Simulation summary

At the SevenNet-0 (machine-learned potential) level, La2ScInO6 (space group #14) shows a K0 of 141 GPa.
At the DFT-PBEsol level, the (001) surface of PbGeO3 (space group C2/m) (13.4 Å film) shows a nearest-neighbor distance averaged over all atoms of 1.949 Å, a geometric slab thickness excluding atomic radii of 11.04 Å and a shortest interatomic distance of 1.832 Å.
At the DFT-PBE level, Au3In (space group Pmmn) shows a V/N of 19.3 Å^3/atom. When it is measured, the volume is 17.98 Å³/atom (diffraction).
At the DFT-PBE level, a Mn_Co center in CoNi2Si6 (space group #164) (1 in 4) (remark: doubtful) shows an average DOS within approximately ±0.4 eV of the Fermi level of 0.258 states/eV per atom.
At the DFT-r2SCAN level, CdHgSSe(11-20) surface (space group #160) (4.2 Å film) shows a surface energy γ of 0.24 J m⁻².
At the GFN1-xTB (tight binding) level, ordered Sn0.375Si0.125Ge0.5 (space group #215) shows a shear modulus (VRH average) of 24.08 GPa, an isotropic Young's modulus in the Voigt–Reuss–Hill (VRH) scheme of 64.68 GPa, an excess enthalpy over a mechanical mixture of F-43m SiGe and F-43m SnGe of -22.79 meV per atom, a Poisson's ratio (Voigt–Reuss–Hill average) of 0.343, an empirically estimated Vickers hardness of 3.637 GPa and a vL (polycrystal) of 4.380 km s⁻¹.
At the DFT-r2SCAN level, the (11-20) face of Al2CO (aluminum monoxycarbide) (space group #187) (10.4 Å film) shows an E_vac − E_VBM of 5.42 eV.
According to optB88-vdW, a Cd_Li center in Li2AgP (space group #194) (6.25% Cd) has an average DOS within approximately ±0.4 eV of the Fermi level of 0.100 states/eV per atom.
At the revPBE level, hcp platinum (space group #194) shows an average DOS within approximately ±0.2 eV of the Fermi level of 1.924 states/eV per atom and a ⟨vF⟩ of 3.686 10⁵ m/s.
At the DFT (LDA) level, ordered CoGe0.5Si0.5(1 0 0) surface (space group #4) (9.1 Å film) (remark: doubtful: it includes the strain energy of another functional's geometry) shows a surface energy γ of 1.93 J m⁻².
According to DFT-r2SCAN, ZrTi2N3(0 0 1) surface (space group #71) (18.4 Å film) has a surface energy γ of 3.05 J m⁻².
At the PET-MAD-S 1.6 (machine-learned potential) level, ST12 carbon shows a V/N of 5.6 Å^3/atom. When C (Fd-3m) is measured, the volume is 5.67 Å³/atom (313 K, diffraction).
At the DFT-PBEsol level, wurtzite AlSb (space group P63mc) shows a theoretical minimum vertical band gap of 0.955 eV. Experimentally, AlSb (F-43m) has a smallest direct gap of 2.22 eV (300 K, optical).
According to DFT-PBE, the (110) surface of L10 NiZn (space group P4/mmm) (5.8 Å film) (remark: doubtful) has an average DOS within approximately ±0.2 eV of the Fermi level of 0.452 states/eV per atom.
According to DFT-PBEsol, B2 TiRu(1 1 0) surface (8.6 Å film) has an average DOS within approximately ±0.2 eV of the Fermi level of 0.705 states/eV per atom.
According to PBE0@PBE, the (110) surface of LiPS3 (space group C2/m) (16.9 Å film) has an E_vac − E_VBM of 7.52 eV.
At the MACE-MPA-0 (machine-learned potential) level, Ga4AlIn3O12 (space group #146) shows a V/N of 11.0 Å^3/atom.
According to DFT-PBE, a Ta_Nb^0 center in TaNb2Ru9 (space group #123) (24-atom cell, from the pure elements) has a formation energy of -0.18 eV.
According to DFT-PBE, the (10-10) face of WN (tungsten mononitride) (space group #186) (10.0 Å film) has a workfunction of 4.74 eV. When WN (phase not stated) is measured, the work function is 5 eV (capacitor top electrode material).
At the DFT-PBE level, the (001) surface of IrPt2 (space group Immm) (12.5 Å film) shows a nearest-neighbor distance averaged over all atoms of 2.704 Å, a geometric slab thickness excluding atomic radii of 10.86 Å and a shortest interatomic distance of 2.681 Å.
At the PBE+D3(BJ) level, a freestanding sheet of BiSbSeTe2 (space group #160) (1 layer) (remark: doubtful) shows an E_vac − E_VBM of 5.15 eV.
According to DFT-PBEsol, the (1 0 0) face of WGe2 (tungsten digermanide) (space group #139) (8.3 Å film) has a workfunction of 4.79 eV.
At the PBE+D3 level, 2H-silicon carbide(10-10) surface (13.4 Å film, hydrogen-capped) (remark: doubtful: it includes the strain energy of another functional's geometry) shows a surface energy referenced to the bulk and molecular H2 of 0.109 J m⁻².
According to DFT-r2SCAN, the (001) surface of Al (space group Fm-3m) (4.0 Å film) has a surface energy γ of 1.13 J m⁻². When Al (Fm-3m) is measured, the mean surface energy is 0.98 J/m² (solid-vapor surface).